Al2PAs (#160), uniaxial [0001] strain of -0.5% by MACE-MPA-0 (machine-learned potential) -> strain-induced change in total energy 0.228 meV per atom, uniaxial tensile stress (negative in compression) -0.666 GPa
A15 Nb3Au, uniaxial [111] strain of -1% by PET-OMAD-S (machine-learned potential) -> V/N 17 Å³/atom; vs observed: unstrained Nb3Au (Pm-3n): volume = 17.73 Å³/atom (diffraction)
MgSn2CdS4 (#65), at p = 8 GPa by r2SCAN -> V/N 20 Å³/atom
ZnCdSn4O6 (#8), (010) plane strained biaxially by -0.75% by PBE -> harmonic average of the effective mass of holes over crystal directions 1.525 mₑ, strain-induced change in total energy 0.792 meV per atom, average of the two in-plane principal stresses (tension taken as positive) -0.831 GPa
Te-I, uniaxial [1-100] strain of -1% by r²SCAN+D4 -> strain-induced change in total energy 0.237 meV per atom, uniaxial tensile stress (negative in compression) -0.188 GPa
Pb3SnTi2O9 (#65), at p = 3 GPa by PBEsol -> V/N 12 Å³/atom
HfCo2 (#227) by LDA -> V/N 13 Å³/atom; vs observed: volume = 13.68 Å³/atom (diffraction)
ZnIn2Se4 (#40) by PBE (remark: doubtful: it includes the strain energy of another functional's geometry) -> relative energy E_rel (reference: I-4 ordering) 11.02 meV per atom